Calculated properties

GGA-PBEsol run on AlBN2 (R3m), -0.5% uniaxial strain along [0001] (remark: without LO-TO splitting) finished: ω_max(Γ) = 1031 cm⁻¹
AM05 run on Cu3Sn (Pm-3m), on the lattice of Pt3Sn finished: DOS within ~0.2 eV of EF = 0.339 states/eV per atom, average band velocity magnitude at EF = 10.10 10⁵ m/s
GGA-PBEsol run on hexagonal close-packed Os, at 6 GPa finished: relative volume change = -1.335 %
HSE06@PBE run on ZnSiN2 (R-3m), +2% biaxial strain in the (11-20) plane finished: theoretical band-gap energy = 3.36 eV
HSE run on CoTe (P63/mmc), on the lattice of RhTe finished: theoretical band-gap energy = 0.00 eV
GGA-PBEsol run on hexagonal close-packed Zn, -2.4% biaxial strain in the (0001) plane finished: c-axis resistivity–mean free path product = 8.204 10⁻¹⁶ Ω m², average in-plane stress (tensile positive) = -0.034 GPa
GGA-PBEsol run on Hf2CP (P-3m1) finished: lowest optical phonon frequency at Γ (imaginary shown as negative) = 129.2 cm⁻¹, basal-plane resistivity due to electron-phonon scattering at 300 K = 78.96 μΩ cm, c-axis resistivity due to electron-phonon scattering at 300 K = 96.23 μΩ cm, dimensionless electron–phonon coupling λel-ph = 1.180, average distance an electron travels between collisions at 300 K = 2.248 nm
HSE06@PBE run on CdZn3O4 (P-43m), on the lattice of MgZn3O4 finished: theoretical Eg (direct) = 2.078 eV; vs experiment: CdZn3O4 (alloy, P63mc): band gap 2.46 eV (film, near-band-edge luminescence)